compound	space group	system	expt.	method	atomic volume [A^3/atom]
MgTiO3	C2/m	-	MgTiO3 (R-3): volume = 10.25 Å³/atom (diffraction)	DFT-PBE	11.4
skutterudite IrSb3	-	-	volume = 24.76 Å³/atom (diffraction)	LAK	26.4
B20 CoSi	-	biaxially strained by +2.4% in the (111) plane	-	PET-OMat-S+D3(BJ) (machine-learned potential)	10.8
NaBiS2	Fdd2	-	-	DFT-PBE	24.5